First-principles data

crystal & space group & system & theory & remark & result & observed \\
\hline
ScZr$_{2}$Co & - & film with its surfaces parallel to the (100) planes, about 9 Å thick (on the ordered crystal's own axes), with Ni for the outermost Co & DFT-HSE06 & doubtful: a missing or small moment may come from starting with too little spin, or none & N(E) within ~0.2 eV of E$_{F}$ 0.789 states/eV per atom & - \\
Ta$_{5}$NbRu$_{6}$ & #12 & neutral Ta vacancy (V$_\text{Ta}$) (site 1 of 3), 24-atom cell, from the pure elements & mBEEF & doubtful: it includes the strain energy of another functional's geometry & E$_{f}$ 3.73 eV & - \\
AgCuAl$_{2}$Te$_{4}$ & #121 & - & DFT-PBEsol & - & K$_{0}$ 54 GPa & - \\
Hf$_{4}$SSe$_{7}$ & #6 & - & DFT (LDA) & - & calculated largest eigenvalue gap in the neighborhood of the Fermi level 0.326 eV; calculated energy of the lowest unoccupied state relative to the highest occupied state 0.326 eV & - \\
CoNiCuAl$_{3}$ & #99 & (110) facet, 8.1 Å film & DFT-PBEsol & - & total magnetic moment per atom 0.03 Bohr magnetons per atom & - \\
ScNbO$_{4}$ & #88 & - & DFT-PBEsol & - & electron band mass 1.74 m₀ & - \\
Pb$_{2}$Sn$_{2}$SeTe$_{3}$ & #166 & - & DFT-r2SCAN & - & volume per atom 32.2 Å³ per atom & - \\
PH$_{4}$Br & #129 & neutral Br vacancy (V$_\text{Br}$), 48-atom cell & vdW-DF-cx & - & total spin magnetic moment of the cell 1 μB; largest local magnetic moment (spin contribution) 0.025 μB & - \\
MnHfF6 & R-3 & (10-10) surface, 6.7 Å film & PBEsol+U & - & largest local magnetic moment (spin contribution) 4.737 μB & - \\
TiPt$_{4}$ & - & film with its surfaces parallel to the (001) planes, about 14 Å thick (on the ordered crystal's own axes) & DFT-r2SCAN & - & work function Φ 4.85 eV & - \\
YRhZn$_{4}$ & #216 & Hf on the Y site (Hf$_\text{Y}$), 1 in 4 & DFT-HSE06 & - & calculated energy of the lowest unoccupied state relative to the highest occupied state 0.000 eV & - \\
AgInTe$_{2}$ & #122 & - & DFT-r2SCAN & - & elastic modulus C$_{44}$ 20.11 GPa; Hill-averaged Poisson ratio 0.346; longitudinal wave speed c$_{L}$ in a polycrystal 3.230 km s⁻¹; polycrystalline transverse sound velocity 1.566 km s⁻¹; θ$_{D}$ from elastic constants 161.6 K & longitudinal speed of sound = 3.125 km/s (polycrystal, 295 K, ultrasonic pulse-echo), transverse speed of sound = 1.5 km/s (at room temperature, by ultrasonic pulse-echo, on a polycrystal), Debye temperature = 156 K (calorimetric, low-temperature heat capacity) \\